Computed values

Sr6AlFeO2 (Fm-3m) (-1% uniaxial strain along [111]) was studied in PBEsol, where its average DOS within approximately ±0.2 eV of the Fermi level equals 1.110 states/eV per atom, its spin polarization near E_F equals -60.87 %, its largest local spin magnetic moment μ_spin equals 2.755 Bohr magnetons, its strain energy equals 0.580 meV/atom and its uniaxial tensile stress (negative in compression) equals -0.755 GPa. Ca2Cu2In (Immm, #71) was studied in rVV10, where its average DOS within approximately ±0.2 eV of the Fermi level equals 0.448 states/eV per atom. Within PBEsol, MgZnAg2 (Fm-3m) is found to have an average DOS within approximately ±0.2 eV of the Fermi level of 0.256 states/eV per atom, a mean Fermi velocity ⟨v_F⟩ of 13.47 10⁵ m/s, a free-carrier plasma energy averaged over all directions of 8.805 eV and an orientationally averaged ρλ figure of merit of 8.707 10⁻¹⁶ Ω m². Within HSE06, Mg3Pt2Au (P4/mmm) (+1.5% biaxial strain in the (110) plane, other dimensions held) is found to have an average DOS within approximately ±0.2 eV of the Fermi level of 0.217 states/eV per atom, a strain energy of 5.501 meV/atom and an average in-plane normal stress (+ tensile, − compressive) of 3.347 GPa. Within PBEsol, B3AlP2Sb2 (P3m1, #156) is found to have an average DOS within approximately ±0.2 eV of the Fermi level of 0.198 states/eV per atom. Zr3RuCd2 (P4/mmm, #123) (on the lattice of Ti3RuCd2) was studied in r²SCAN, where its average DOS within approximately ±0.2 eV of the Fermi level equals 0.784 states/eV per atom. Within PBEsol, InRuAs (P-62m, #189) (on the lattice of MgRuAs) is found to have an average DOS within approximately ±0.2 eV of the Fermi level of 0.605 states/eV per atom. Ti4CN2 (I4/mmm, #139) was studied in optB86b-vdW, where its average DOS within approximately ±0.2 eV of the Fermi level equals 0.620 states/eV per atom. Within HSE12s, Zr2SnN (P63/mmc) is found to have an average DOS within approximately ±0.2 eV of the Fermi level of 0.356 states/eV per atom. 2H-vanadium ditelluride (P6_3/mmc, #194) was studied in r2SCAN+D3(BJ)+SOC, where its average DOS within approximately ±0.2 eV of the Fermi level equals 0.178 states/eV per atom, its largest local spin magnetic moment μ_spin equals 1.235 Bohr magnetons and its maximum absolute local orbital moment equals 0.010 Bohr magnetons. Within HSE06, ZrTa2Nb2 (C2/m, #12) is found to have an average DOS within approximately ±0.2 eV of the Fermi level of 1.089 states/eV per atom. NiAs-type cobalt monoantimonide was studied in PBEsol, where its average DOS within approximately ±0.2 eV of the Fermi level equals 0.632 states/eV per atom, its mean Fermi velocity ⟨v_F⟩ equals 5.052 10⁵ m/s, its G_Hill equals 76.16 GPa, its VRH-averaged elastic modulus E equals 195.9 GPa, its elastic stiffness c11 equals 229.8 GPa and its elastic stiffness c12 equals 120.4 GPa. Sr2Ag3 (Immm, #71) (on the lattice of Sr2Pd3) was studied in HSE06, where its average DOS within approximately ±0.2 eV of the Fermi level equals 0.392 states/eV per atom. BaMn2Bi2 (I4/mmm) (at 2 GPa) was studied in PBEsol, where its average DOS within approximately ±0.2 eV of the Fermi level equals 0.161 states/eV per atom and its largest local spin magnetic moment μ_spin equals 3.729 Bohr magnetons. Experimentally, BaMn2Bi2 (ThCr2Si2-type, I4/mmm) at ambient pressure has an ordered moment of 3.83 μB (single crystal, for Mn, 4 K, single-crystal neutron diffraction). Within HSE06, IrGe (P4/nmm, #129) (on the lattice of NiGe) is found to have an average DOS within approximately ±0.2 eV of the Fermi level of 0.560 states/eV per atom and a mean Fermi velocity ⟨v_F⟩ of 5.303 10⁵ m/s. BaPdAsO6 (P312) was studied in HSE06, where its average DOS within approximately ±0.2 eV of the Fermi level equals 0.440 states/eV per atom. L12 PtAu3 was studied in HSE12s, where its average DOS within approximately ±0.2 eV of the Fermi level equals 0.331 states/eV per atom and its mean Fermi velocity ⟨v_F⟩ equals 9.290 10⁵ m/s. FeCuZn6 (P4/mmm) was studied in HSE06 (remark: not the ground state), where its average DOS within approximately ±0.2 eV of the Fermi level equals 0.251 states/eV per atom, its spin polarization near E_F equals -29.35 % and its largest local spin magnetic moment μ_spin equals 2.950 Bohr magnetons. L21 TiCo2Al was studied in WC, where its average DOS within approximately ±0.2 eV of the Fermi level equals 0.483 states/eV per atom, its mean Fermi velocity ⟨v_F⟩ equals 2.874 10⁵ m/s, its spin polarization near E_F equals 61.25 % and its largest local spin magnetic moment μ_spin equals 0.562 Bohr magnetons. When it is measured, the ordered moment is 0.35 μB (for Co). rock-salt tantalum monocarbide (Fm-3m, #225) (-1.5% biaxial strain in the (110) plane) was studied in PBEsol, where its average DOS within approximately ±0.2 eV of the Fermi level equals 0.302 states/eV per atom, its mean Fermi velocity ⟨v_F⟩ equals 9.666 10⁵ m/s, its strain energy equals 10.43 meV/atom and its average in-plane normal stress (+ tensile, − compressive) equals -10.76 GPa. NbO (P4/nmm) was studied in LDA (VWN), where its average DOS within approximately ±0.2 eV of the Fermi level equals 0.705 states/eV per atom and its mean Fermi velocity ⟨v_F⟩ equals 3.667 10⁵ m/s. ordered LiHgP0.5Sb0.5 (R3m, #160) (-1% uniaxial strain along [1-100]) was studied in PBEsol, where its average DOS within approximately ±0.2 eV of the Fermi level equals 0.098 states/eV per atom, its strain energy equals 0.358 meV/atom and its uniaxial tensile stress (negative in compression) equals -0.533 GPa. Within LDA, TiHf2NbC4 (Pmm2, #25) (on the lattice of TiTa2NbC4) is found to have an average DOS within approximately ±0.2 eV of the Fermi level of 0.231 states/eV per atom. Within LDA, RuNi8 (I4/mmm, #139) is found to have an average DOS within approximately ±0.2 eV of the Fermi level of 1.649 states/eV per atom, a spin polarization near E_F of -27.15 % and a largest local spin magnetic moment μ_spin of 0.891 Bohr magnetons.